Computed values

compound; space group; method; calculated Eg [eV]; measured
Rb3Ta2AsS11; Cc; r2SCAN+rVV10; 2.10; optical gap = 2.21 eV (powder, electronic absorption spectroscopy)
Pd6Au5Al; Immm; r2SCAN meta-GGA; 0.00; -
Ruddlesden-Popper Ca3Ti2O7; -; GW (G₀W₀@r2SCAN); 4.46; band gap = 3.94 eV (single crystal, 300 K, optical absorption)
BaYPd2As2; P-3m1; r2SCAN meta-GGA; 0.00; -